In the lab, Mn2P (P-62m) shows a band gap of 0 eV (a metal, no gap). With LDA, we obtain for Mn₂P [P-62m] (spin-unpolarized) a calculated Eg of 0.00 eV.
Calculations on Rb₄AsF [R-3m] with PBE+D3(BJ) (remark: doubtful: so small a gap may close between the k-points) yield a calculated Eg of 0.02 eV.
With PBE, we obtain for In₃Ga₂Al₂P₇ [R3m] (biaxially strained by +2.4% in the (10-10) plane) a calculated Eg of 0.78 eV.
Calculations on ZnTlGaO₄ [R3m] (pressurized to 4.5 GPa) with HSE06 yield a calculated Eg of 2.04 eV.
Experimentally, ZrO2 (phase not stated) has a band gap of 5.8 eV (gate oxide). Calculations on anatase-type ZrO₂ [I4₁/amd] with HSE06@PBE yield a calculated Eg of 5.89 eV.
Calculations on SnSiO₄ [Cmmm] (+0.5% uniaxial deformation along [001]) with GW (G0W0 from PBE) yield a calculated Eg of 3.65 eV.
Calculations on SrSc₂ZrO₆ [Pmc2₁] (in the SrSc₂TiO₆ lattice) with PBEsol yield a calculated Eg of 3.55 eV.
With PBE0, we obtain for CuSbPCl [P3m1] (-2.25% biaxial strain in the (0001) plane) a calculated Eg of 1.49 eV.